Calculated properties

Compound, Space group, System, experimental value, Functional, Remark, Result
Mn4N, Pm-3m, +3% biaxial strain in the (110) plane, -, SevenNet-l3i5 (machine-learned potential), -, strain energy per atom 19.04 meV/atom; mean in-plane stress σ_∥ (positive = tensile) 9.803 GPa
Ti2Ni3Si4, "P-3m1, trigonal", -, -, MACE-MPA-0 (machine-learned potential), -, ΔE_f -0.4 eV atom⁻¹
Sc2TaNbN4O2, "Pm, monoclinic", -, -, PBEsol+DMFT, -, calculated bandgap 2.8 eV
cubic CaSiO3 perovskite, "Pm-3m, cubic", at 6 gigapascals, -, AM05, -, calculated smallest direct gap 5.412 eV
HfMn3Ga8, "P3m1, trigonal", at 6 gigapascals, -, r²SCAN, -, cell length c 8.107 angstrom; mass density 8.198 g/cm3; average nearest-neighbor distance ⟨d_NN⟩ 2.610 angstrom; min. Mn–1NN distance 2.881 angstrom; relative change in volume ΔV/V_0 -6.152 %
Sr3Ta2O3S4, "P63, hexagonal", -, -, r²SCAN, -, calculated bandgap 0.0 eV
Ru2Co4Ag, "R3m, rhombohedral", -, -, MACE-MPA-0 (machine-learned potential), -, G_VRH 88.40 GPa; VRH Young's modulus 230.0 GPa; C11 367.3 GPa; C12 145.9 GPa; C13 99.53 GPa; C33 319.1 GPa
LuCr2Ga2, "I4/mmm, tetragonal", -, -, MS1, -, net spin moment 0.0 μ_B/atom
Fe3Co2Pt, "P-3m1, trigonal", -, -, MACE-MPA-0 (machine-learned potential), -, lowest Γ-point phonon frequency excluding acoustic modes (imaginary reported as negative) 118.7 cm^-1
Co4MnVS8, "R3m, rhombohedral", -, -, PBEsol, doubtful, cell volume per atom 14 Å³/atom
Au2InGaTe4, "I-42m, tetragonal", same cell size and shape as Ag2InGaTe4, -, PBEsol, -, B_0 50 GPa
W2CoPt4Cu, "P4/mmm, tetragonal", -, -, TM, -, calculated bandgap 0.0 eV
S, "I4/mmm, tetragonal", at 3 gigapascals, S (Fddd) at ambient pressure: volume 25.32 Å³/atom (diffraction), r2SCAN+rVV10, -, cell volume per atom 20 Å³/atom
TiMo2Cu, P4mm, -, -, r²SCAN, -, cell volume per atom 15 Å³/atom
Zr3N, "P6322, hexagonal", -, -, PBEsol, -, cell volume per atom 18 Å³/atom
V2O, P-3m1, on the lattice of Ti2O, -, WC, -, DOS near E_F (about ±0.2 eV) 1.430 states/eV per atom; mean Fermi speed 2.597 10⁵ m/s
FePd8Cu2, "C2/m, monoclinic", (001) plane strained biaxially by +2%, -, EAM (force field), -, strain energy per atom 7.679 meV/atom; mean in-plane stress σ_∥ (positive = tensile) 4.210 GPa
W2Ta3Ni, "P4/mmm, tetragonal", -, -, EAM (force field), -, cell volume per atom 16 Å³/atom
YScInN3, "Imm2, orthorhombic", under uniaxial strain of +1.5% in the [001] direction, -, MS2, doubtful, reciprocal of the direction-averaged inverse hole effective mass 0.618 m₀
C4H6N2S2Sn, "Pmmn, orthorhombic", at 4 gigapascals, -, HSE06+D3, -, calculated smallest direct gap 4.735 eV; reciprocal of the direction-averaged inverse hole effective mass 2.164 m₀
NaFeO6I, "P312, trigonal", at 5 gigapascals, -, LDA+U, doubtful, cell volume per atom 11 Å³/atom
W3SeS, "Cmcm, orthorhombic", same cell size and shape as Nb3SeS, -, r²SCAN, doubtful, DOS near E_F (about ±0.2 eV) 0.907 states/eV per atom
NaLaSn2O6, P4/mmm, -, -, SevenNet-l3i5+D3(BJ) (machine-learned potential), -, C44 61.58 GPa; Hill-averaged Poisson ratio 0.289; polycrystalline P-wave velocity 6.500 km s⁻¹; transverse sound velocity v_t of the polycrystalline aggregate 3.543 km s⁻¹; Debye characteristic temperature from elastic data 495.7 K
CaC4O4, "I41/amd, tetragonal", -, -, PBEsol, doubtful, reciprocal of the direction-averaged inverse hole effective mass 2.852 m₀